First-principles data

TiFeO3 [R3c] was studied in SCAN, where its theoretical energy band gap equals 0.5 eV.
Ge [P43212] was studied in HSE06, where its theoretical energy band gap equals 1.0 eV.
Ba2ZrTiO6 [P4mm] (-1.5% biaxial strain in the (001) plane) was studied in AM05, where its theoretical energy band gap equals 2.4 eV. Experimentally, unstrained Ba2ZrTiO6 (alloy, Pm-3m) has a band gap of 3.3 eV (diffuse reflectance).
ordered In0.5Ga0.5P [P3m1] was studied in HSE06@PBE, where its theoretical energy band gap equals 1.4 eV. Experimentally, In0.5Ga0.5P (phase not stated) has a band gap of 1.86 eV (lattice-matched to GaAs; varies with ordering).
MoW2O9 [Cmmm] (ε_biax = +2% in the (010) plane, all other strains zero) was studied in HSE06@PBE, where its theoretical energy band gap equals 1.8 eV.
Within PBE0@PBE, ZnSiS3 [Cc] is found to have a theoretical energy band gap of 4.3 eV.
Within BLYP, PdCo5 [R32] (uniaxially strained by -1% along [1-100]) is found to have a theoretical energy band gap of 0.0 eV.
Within PBE, MgSnGe2Sb4 [Cm] (-1.5% uniaxial strain along [010]) is found to have a theoretical energy band gap of 0.0 eV.
Within HSE06, InCu2AlO4 [P-3m1] (ε_biax = -2.4% in the (0001) plane, all other strains zero) is found to have a theoretical energy band gap of 2.2 eV.
Within LDA, wurtzite GaN [P63mc] is found to have a theoretical energy band gap of 2.1 eV. As measured, it has a band gap of 3.4 eV (bulk).
Within HSE06, ordered Ge0.25Si0.75O2 [Cmmm] is found to have a theoretical energy band gap of 6.0 eV.
Ga6NP3Sb2 [P3m1] (with the lattice vectors of Al6NP3Sb2) was studied in r²SCAN, where its theoretical energy band gap equals 0.0 eV.
Within PBEsol, ZrNbO4 [P-4m2] (-0.75% biaxial strain in the (001) plane) is found to have a theoretical energy band gap of 0.0 eV.
Within LDA, TiO2-B ((001) plane strained biaxially by +0.8%) is found to have a theoretical energy band gap of 2.8 eV. In experiments on TiO2 (TiO2 (B), C2/m), the band gap is 3.0 eV (n-type).
WO3 [Pm-3m] (-1% biaxial strain in the (001) plane) was studied in GW (G0W0@PBE), where its theoretical energy band gap equals 1.1 eV. When WO3 (P21/c) is measured, the band gap is 2.6 eV (n-type).
cubic ZrBaO3 [Pm-3m] (ε_biax = +4.5% in the (001) plane, all other strains zero) was studied in HSE06@PBE, where its theoretical energy band gap equals 4.6 eV. As measured, unstrained ZrBaO3 (cubic perovskite, Pm-3m) has a band gap of 4.8 eV (powder, UV-visible spectroscopy).